According to Boltzmann equation in PBEsol, O10Sn4Ti (P42/mnm) (temperature: 300) has an average lattice thermal conductivity at 300 K from the Boltzmann transport equation (PBEsol) of 16.72 W/mK, a phonon thermal conductivity κ_ph in the direction where it is lowest, from the Boltzmann equation with the PBEsol functional at 300 K of 15.85 W/mK, a ratio of highest to lowest directional lattice thermal conductivity at 300 K from the Boltzmann transport equation with PBEsol of 1.17, an average fractional linewidth Γ/ω at T = 300 K from the phonon BTE with PBEsol force constants of 1.37 % and a relative contribution of phonon coherences to the lattice thermal conductivity at 300 K (BTE, PBEsol) of 3.72 %.

According to Boltzmann equation in PBEsol, Ca3GeN3 (R-3) (temperature: 300) has an average lattice thermal conductivity at 300 K from the Boltzmann transport equation (PBEsol) of 6.16 W/mK, a phonon thermal conductivity κ_ph in the direction where it is lowest, from the Boltzmann equation with the PBEsol functional at 300 K of 5.81 W/mK, a ratio of highest to lowest directional lattice thermal conductivity at 300 K from the Boltzmann transport equation with PBEsol of 1.09, an average fractional linewidth Γ/ω at T = 300 K from the phonon BTE with PBEsol force constants of 1.78 % and a relative contribution of phonon coherences to the lattice thermal conductivity at 300 K (BTE, PBEsol) of 5.85 %.

At the Boltzmann equation in PBEsol level, AcCsNb2O7 (P4/mmm) (temperature: 300) shows an average lattice thermal conductivity at 300 K from the Boltzmann transport equation (PBEsol) of 2.18 W/mK, a phonon thermal conductivity κ_ph in the direction where it is lowest, from the Boltzmann equation with the PBEsol functional at 300 K of 0.73 W/mK, a ratio of highest to lowest directional lattice thermal conductivity at 300 K from the Boltzmann transport equation with PBEsol of 3.96, an average fractional linewidth Γ/ω at T = 300 K from the phonon BTE with PBEsol force constants of 7.26 % and a relative contribution of phonon coherences to the lattice thermal conductivity at 300 K (BTE, PBEsol) of 21.14 %.

At the Boltzmann equation in PBEsol level, CaGaO12P3Ti (R3c) (temperature: 300) shows an average lattice thermal conductivity at 300 K from the Boltzmann transport equation (PBEsol) of 1.73 W/mK, a phonon thermal conductivity κ_ph in the direction where it is lowest, from the Boltzmann equation with the PBEsol functional at 300 K of 1.60 W/mK, a ratio of highest to lowest directional lattice thermal conductivity at 300 K from the Boltzmann transport equation with PBEsol of 1.12, an average fractional linewidth Γ/ω at T = 300 K from the phonon BTE with PBEsol force constants of 4.68 % and a relative contribution of phonon coherences to the lattice thermal conductivity at 300 K (BTE, PBEsol) of 44.81 %.

According to Boltzmann equation in PBEsol, 15R-zinc monosulfide (R3m) (temperature: 300) has an average lattice thermal conductivity at 300 K from the Boltzmann transport equation (PBEsol) of 35.80 W/mK, a phonon thermal conductivity κ_ph in the direction where it is lowest, from the Boltzmann equation with the PBEsol functional at 300 K of 35.47 W/mK, a ratio of highest to lowest directional lattice thermal conductivity at 300 K from the Boltzmann transport equation with PBEsol of 1.03, an average fractional linewidth Γ/ω at T = 300 K from the phonon BTE with PBEsol force constants of 1.60 % and a relative contribution of phonon coherences to the lattice thermal conductivity at 300 K (BTE, PBEsol) of 1.00 %. As measured, ZnS (zincblende, F-43m) has a thermal conductivity of 26.4 W/(m K) (273 K, mineral).

At the Boltzmann equation in PBEsol level, orthorhombic gadolinium scandium oxide (temperature: 300, grain: 20) (remark: without scattering by spins) shows an average lattice thermal conductivity at 300 K from the Boltzmann transport equation (PBEsol) of 3.33 W/mK, a phonon thermal conductivity κ_ph in the direction where it is lowest, from the Boltzmann equation with the PBEsol functional at 300 K of 3.19 W/mK, a ratio of highest to lowest directional lattice thermal conductivity at 300 K from the Boltzmann transport equation with PBEsol of 1.09 and an orientation-averaged lattice thermal conductivity κ_lat including grain-boundary scattering (d = 20 nm, T = 300 K, PBEsol-BTE) of 1.72 W/mK. Experiment gives it a thermal conductivity of 3.5 W/(m K) (350 K, 3-omega).

According to Boltzmann equation in PBEsol, ZnBe3Se4 (R3m) (temperature: 300) has an average lattice thermal conductivity at 300 K from the Boltzmann transport equation (PBEsol) of 27.00 W/mK, a phonon thermal conductivity κ_ph in the direction where it is lowest, from the Boltzmann equation with the PBEsol functional at 300 K of 16.83 W/mK, a ratio of highest to lowest directional lattice thermal conductivity at 300 K from the Boltzmann transport equation with PBEsol of 1.91, an average fractional linewidth Γ/ω at T = 300 K from the phonon BTE with PBEsol force constants of 0.44 % and a relative contribution of phonon coherences to the lattice thermal conductivity at 300 K (BTE, PBEsol) of 0.85 %.

At the Boltzmann equation in PBEsol level, Hf2InN (P63/mmc) (temperature: 300) (remark: without scattering by electrons; metallic, and in good metals electrons carry most of the heat; the lattice part leaves out scattering by electrons, so may be too high) shows an average lattice thermal conductivity at 300 K from the Boltzmann transport equation (PBEsol) of 20.37 W/mK, a phonon thermal conductivity κ_ph in the direction where it is lowest, from the Boltzmann equation with the PBEsol functional at 300 K of 10.97 W/mK and a ratio of highest to lowest directional lattice thermal conductivity at 300 K from the Boltzmann transport equation with PBEsol of 2.29.

At the Boltzmann equation in PBEsol level, Ag2InGaS4 (I-4) (temperature: 300) shows an average lattice thermal conductivity at 300 K from the Boltzmann transport equation (PBEsol) of 1.11 W/mK, a phonon thermal conductivity κ_ph in the direction where it is lowest, from the Boltzmann equation with the PBEsol functional at 300 K of 1.03 W/mK, a ratio of highest to lowest directional lattice thermal conductivity at 300 K from the Boltzmann transport equation with PBEsol of 1.12, an average fractional linewidth Γ/ω at T = 300 K from the phonon BTE with PBEsol force constants of 2.89 % and a relative contribution of phonon coherences to the lattice thermal conductivity at 300 K (BTE, PBEsol) of 8.48 %.

At the Boltzmann equation in PBEsol level, glaucochroite (CaMnO4Si) (temperature: 300) (remark: without scattering by spins) shows an average lattice thermal conductivity at 300 K from the Boltzmann transport equation (PBEsol) of 2.98 W/mK, a phonon thermal conductivity κ_ph in the direction where it is lowest, from the Boltzmann equation with the PBEsol functional at 300 K of 2.51 W/mK and a ratio of highest to lowest directional lattice thermal conductivity at 300 K from the Boltzmann transport equation with PBEsol of 1.31.

At the Boltzmann equation in PBEsol level, Li2PbGeS4 (I-42m) (temperature: 300) shows an average lattice thermal conductivity at 300 K from the Boltzmann transport equation (PBEsol) of 0.95 W/mK, a phonon thermal conductivity κ_ph in the direction where it is lowest, from the Boltzmann equation with the PBEsol functional at 300 K of 0.82 W/mK, a ratio of highest to lowest directional lattice thermal conductivity at 300 K from the Boltzmann transport equation with PBEsol of 1.23, an average fractional linewidth Γ/ω at T = 300 K from the phonon BTE with PBEsol force constants of 6.28 % and a relative contribution of phonon coherences to the lattice thermal conductivity at 300 K (BTE, PBEsol) of 25.65 %.

According to Boltzmann equation in PBEsol, beta-trisilicon tetranitride (temperature: 300) has an average lattice thermal conductivity at 300 K from the Boltzmann transport equation (PBEsol) of 152.60 W/mK, a phonon thermal conductivity κ_ph in the direction where it is lowest, from the Boltzmann equation with the PBEsol functional at 300 K of 103.34 W/mK, a ratio of highest to lowest directional lattice thermal conductivity at 300 K from the Boltzmann transport equation with PBEsol of 2.43, an average fractional linewidth Γ/ω at T = 300 K from the phonon BTE with PBEsol force constants of 0.21 % and a relative contribution of phonon coherences to the lattice thermal conductivity at 300 K (BTE, PBEsol) of 0.12 %. Measurements on it find a thermal conductivity of 29 W/(m K) (ceramic, hot-pressed sintered body).

At the Boltzmann equation in PBEsol level, HgBeSe2 (I-42d) (temperature: 300) shows an average lattice thermal conductivity at 300 K from the Boltzmann transport equation (PBEsol) of 1.86 W/mK, a phonon thermal conductivity κ_ph in the direction where it is lowest, from the Boltzmann equation with the PBEsol functional at 300 K of 1.72 W/mK, a ratio of highest to lowest directional lattice thermal conductivity at 300 K from the Boltzmann transport equation with PBEsol of 1.12, an average fractional linewidth Γ/ω at T = 300 K from the phonon BTE with PBEsol force constants of 2.59 % and a relative contribution of phonon coherences to the lattice thermal conductivity at 300 K (BTE, PBEsol) of 5.90 %.

At the Boltzmann equation in PBEsol level, Cu2CdSnSeS3 (Cm) (temperature: 300) (remark: without scattering by electrons) shows an average lattice thermal conductivity at 300 K from the Boltzmann transport equation (PBEsol) of 6.06 W/mK, a phonon thermal conductivity κ_ph in the direction where it is lowest, from the Boltzmann equation with the PBEsol functional at 300 K of 5.01 W/mK and a ratio of highest to lowest directional lattice thermal conductivity at 300 K from the Boltzmann transport equation with PBEsol of 1.33.

At the Boltzmann equation in PBEsol level, BeCdSe2 (I-42d) (temperature: 300) shows an average lattice thermal conductivity at 300 K from the Boltzmann transport equation (PBEsol) of 7.57 W/mK, a phonon thermal conductivity κ_ph in the direction where it is lowest, from the Boltzmann equation with the PBEsol functional at 300 K of 6.56 W/mK, a ratio of highest to lowest directional lattice thermal conductivity at 300 K from the Boltzmann transport equation with PBEsol of 1.23, an average fractional linewidth Γ/ω at T = 300 K from the phonon BTE with PBEsol force constants of 0.83 % and a relative contribution of phonon coherences to the lattice thermal conductivity at 300 K (BTE, PBEsol) of 1.46 %.

At the Boltzmann equation in PBEsol level, alpha-copper(II) orthovanadate (P-1) (temperature: 300) (remark: without scattering by spins) shows an average lattice thermal conductivity at 300 K from the Boltzmann transport equation (PBEsol) of 2.19 W/mK, a phonon thermal conductivity κ_ph in the direction where it is lowest, from the Boltzmann equation with the PBEsol functional at 300 K of 0.97 W/mK and a ratio of highest to lowest directional lattice thermal conductivity at 300 K from the Boltzmann transport equation with PBEsol of 3.33.

At the Boltzmann equation in PBEsol level, Sc3InS6 (R3) (temperature: 300) shows an average lattice thermal conductivity at 300 K from the Boltzmann transport equation (PBEsol) of 2.58 W/mK, a phonon thermal conductivity κ_ph in the direction where it is lowest, from the Boltzmann equation with the PBEsol functional at 300 K of 2.42 W/mK, a ratio of highest to lowest directional lattice thermal conductivity at 300 K from the Boltzmann transport equation with PBEsol of 1.20, an average fractional linewidth Γ/ω at T = 300 K from the phonon BTE with PBEsol force constants of 2.69 % and a relative contribution of phonon coherences to the lattice thermal conductivity at 300 K (BTE, PBEsol) of 11.97 %.

According to Boltzmann equation in PBEsol, Sc2GeTe4 (C2/m) (temperature: 300) has an average lattice thermal conductivity at 300 K from the Boltzmann transport equation (PBEsol) of 1.63 W/mK, a phonon thermal conductivity κ_ph in the direction where it is lowest, from the Boltzmann equation with the PBEsol functional at 300 K of 1.37 W/mK, a ratio of highest to lowest directional lattice thermal conductivity at 300 K from the Boltzmann transport equation with PBEsol of 1.52, an average fractional linewidth Γ/ω at T = 300 K from the phonon BTE with PBEsol force constants of 2.90 % and a relative contribution of phonon coherences to the lattice thermal conductivity at 300 K (BTE, PBEsol) of 9.00 %.

At the Boltzmann equation in PBEsol level, AgIn3P2Te2 (P-4m2) (temperature: 300) (remark: without scattering by electrons) shows an average lattice thermal conductivity at 300 K from the Boltzmann transport equation (PBEsol) of 2.79 W/mK, a phonon thermal conductivity κ_ph in the direction where it is lowest, from the Boltzmann equation with the PBEsol functional at 300 K of 1.63 W/mK and a ratio of highest to lowest directional lattice thermal conductivity at 300 K from the Boltzmann transport equation with PBEsol of 2.06.

According to Boltzmann equation in PBEsol, V3Al2O (P4132) (temperature: 300) (remark: without scattering by electrons; metallic, and in good metals electrons carry most of the heat; the lattice part leaves out scattering by electrons, so may be too high) has an average lattice thermal conductivity at 300 K from the Boltzmann transport equation (PBEsol) of 4.25 W/mK, a phonon thermal conductivity κ_ph in the direction where it is lowest, from the Boltzmann equation with the PBEsol functional at 300 K of 4.25 W/mK and a ratio of highest to lowest directional lattice thermal conductivity at 300 K from the Boltzmann transport equation with PBEsol of 1.00.

At the Boltzmann equation in PBEsol level, stannite CuInSe4Zn2 (temperature: 300) shows an average lattice thermal conductivity at 300 K from the Boltzmann transport equation (PBEsol) of 9.24 W/mK, a phonon thermal conductivity κ_ph in the direction where it is lowest, from the Boltzmann equation with the PBEsol functional at 300 K of 9.13 W/mK, a ratio of highest to lowest directional lattice thermal conductivity at 300 K from the Boltzmann transport equation with PBEsol of 1.02, an average fractional linewidth Γ/ω at T = 300 K from the phonon BTE with PBEsol force constants of 1.95 % and a relative contribution of phonon coherences to the lattice thermal conductivity at 300 K (BTE, PBEsol) of 1.65 %.

According to Boltzmann equation in PBEsol, chalcopyrite copper aluminium ditelluride (temperature: 300) has an average lattice thermal conductivity at 300 K from the Boltzmann transport equation (PBEsol) of 11.78 W/mK, a phonon thermal conductivity κ_ph in the direction where it is lowest, from the Boltzmann equation with the PBEsol functional at 300 K of 11.67 W/mK, a ratio of highest to lowest directional lattice thermal conductivity at 300 K from the Boltzmann transport equation with PBEsol of 1.01, an average fractional linewidth Γ/ω at T = 300 K from the phonon BTE with PBEsol force constants of 1.04 % and a relative contribution of phonon coherences to the lattice thermal conductivity at 300 K (BTE, PBEsol) of 0.89 %. In the lab, it shows a thermal conductivity of 0.032 W/(cm K) (chalcopyrite).

At the Boltzmann equation in PBEsol level, BGGSe (BaGa2GeSe6) (P1) (temperature: 300) shows an average lattice thermal conductivity at 300 K from the Boltzmann transport equation (PBEsol) of 0.614 W/mK, a phonon thermal conductivity κ_ph in the direction where it is lowest, from the Boltzmann equation with the PBEsol functional at 300 K of 0.56 W/mK, a ratio of highest to lowest directional lattice thermal conductivity at 300 K from the Boltzmann transport equation with PBEsol of 1.28, an average fractional linewidth Γ/ω at T = 300 K from the phonon BTE with PBEsol force constants of 3.25 % and a relative contribution of phonon coherences to the lattice thermal conductivity at 300 K (BTE, PBEsol) of 21.01 %. In experiments on BaGa2GeSe6 (R3), the thermal conductivity is 0.63 W/(m K) (in the basal plane, 298 K).

At the Boltzmann equation in PBEsol level, silver aluminum ditelluride (AgAlTe2) (I-42d) (temperature: 300) shows an average lattice thermal conductivity at 300 K from the Boltzmann transport equation (PBEsol) of 2.14 W/mK, a phonon thermal conductivity κ_ph in the direction where it is lowest, from the Boltzmann equation with the PBEsol functional at 300 K of 2.04 W/mK, a ratio of highest to lowest directional lattice thermal conductivity at 300 K from the Boltzmann transport equation with PBEsol of 1.07, an average fractional linewidth Γ/ω at T = 300 K from the phonon BTE with PBEsol force constants of 2.31 % and a relative contribution of phonon coherences to the lattice thermal conductivity at 300 K (BTE, PBEsol) of 3.79 %.

At the Boltzmann equation in PBEsol level, grattarolaite (Fe3O7P) (temperature: 300) (remark: without scattering by spins) shows an average lattice thermal conductivity at 300 K from the Boltzmann transport equation (PBEsol) of 3.26 W/mK, a phonon thermal conductivity κ_ph in the direction where it is lowest, from the Boltzmann equation with the PBEsol functional at 300 K of 3.26 W/mK and a ratio of highest to lowest directional lattice thermal conductivity at 300 K from the Boltzmann transport equation with PBEsol of 1.00.

At the Boltzmann equation in PBEsol level, Zn3SeS2 (Cc) (temperature: 300) shows an average lattice thermal conductivity at 300 K from the Boltzmann transport equation (PBEsol) of 17.48 W/mK, a phonon thermal conductivity κ_ph in the direction where it is lowest, from the Boltzmann equation with the PBEsol functional at 300 K of 15.93 W/mK, a ratio of highest to lowest directional lattice thermal conductivity at 300 K from the Boltzmann transport equation with PBEsol of 1.18 and an average fractional linewidth Γ/ω at T = 300 K from the phonon BTE with PBEsol force constants of 1.36 %.

At the Boltzmann equation in PBEsol level, CdAlSbS (Pmn21) (temperature: 300) shows an average lattice thermal conductivity at 300 K from the Boltzmann transport equation (PBEsol) of 7.73 W/mK, a phonon thermal conductivity κ_ph in the direction where it is lowest, from the Boltzmann equation with the PBEsol functional at 300 K of 6.56 W/mK, a ratio of highest to lowest directional lattice thermal conductivity at 300 K from the Boltzmann transport equation with PBEsol of 1.37, an average fractional linewidth Γ/ω at T = 300 K from the phonon BTE with PBEsol force constants of 1.37 % and a relative contribution of phonon coherences to the lattice thermal conductivity at 300 K (BTE, PBEsol) of 0.58 %.

According to Boltzmann equation in PBEsol, BaLa2O5Pt (P4/mbm) (temperature: 300) has an average lattice thermal conductivity at 300 K from the Boltzmann transport equation (PBEsol) of 2.36 W/mK, a phonon thermal conductivity κ_ph in the direction where it is lowest, from the Boltzmann equation with the PBEsol functional at 300 K of 2.32 W/mK, a ratio of highest to lowest directional lattice thermal conductivity at 300 K from the Boltzmann transport equation with PBEsol of 1.05, an average fractional linewidth Γ/ω at T = 300 K from the phonon BTE with PBEsol force constants of 3.25 % and a relative contribution of phonon coherences to the lattice thermal conductivity at 300 K (BTE, PBEsol) of 18.42 %.

According to Boltzmann equation in PBEsol, ThW2O8 (C2/c) (temperature: 300) has an average lattice thermal conductivity at 300 K from the Boltzmann transport equation (PBEsol) of 0.899 W/mK, a phonon thermal conductivity κ_ph in the direction where it is lowest, from the Boltzmann equation with the PBEsol functional at 300 K of 0.77 W/mK, a ratio of highest to lowest directional lattice thermal conductivity at 300 K from the Boltzmann transport equation with PBEsol of 1.40, an average fractional linewidth Γ/ω at T = 300 K from the phonon BTE with PBEsol force constants of 7.14 % and a relative contribution of phonon coherences to the lattice thermal conductivity at 300 K (BTE, PBEsol) of 40.78 %.

According to Boltzmann equation in PBEsol, CdInPS (R3m) (temperature: 300) has an average lattice thermal conductivity at 300 K from the Boltzmann transport equation (PBEsol) of 18.20 W/mK, a phonon thermal conductivity κ_ph in the direction where it is lowest, from the Boltzmann equation with the PBEsol functional at 300 K of 17.32 W/mK, a ratio of highest to lowest directional lattice thermal conductivity at 300 K from the Boltzmann transport equation with PBEsol of 1.08, an average fractional linewidth Γ/ω at T = 300 K from the phonon BTE with PBEsol force constants of 0.64 % and a relative contribution of phonon coherences to the lattice thermal conductivity at 300 K (BTE, PBEsol) of 0.38 %.

At the Boltzmann equation in PBEsol level, BaLa2ZnO5 (I4/mcm) (temperature: 300) shows an average lattice thermal conductivity at 300 K from the Boltzmann transport equation (PBEsol) of 2.26 W/mK, a phonon thermal conductivity κ_ph in the direction where it is lowest, from the Boltzmann equation with the PBEsol functional at 300 K of 2.17 W/mK, a ratio of highest to lowest directional lattice thermal conductivity at 300 K from the Boltzmann transport equation with PBEsol of 1.12, an average fractional linewidth Γ/ω at T = 300 K from the phonon BTE with PBEsol force constants of 4.03 % and a relative contribution of phonon coherences to the lattice thermal conductivity at 300 K (BTE, PBEsol) of 21.13 %.

At the Boltzmann equation in PBEsol level, AlKSb4 (Pnma) (temperature: 300) shows an average lattice thermal conductivity at 300 K from the Boltzmann transport equation (PBEsol) of 0.89 W/mK, a phonon thermal conductivity κ_ph in the direction where it is lowest, from the Boltzmann equation with the PBEsol functional at 300 K of 0.44 W/mK, a ratio of highest to lowest directional lattice thermal conductivity at 300 K from the Boltzmann transport equation with PBEsol of 4.09, an average fractional linewidth Γ/ω at T = 300 K from the phonon BTE with PBEsol force constants of 2.27 % and a relative contribution of phonon coherences to the lattice thermal conductivity at 300 K (BTE, PBEsol) of 9.05 %.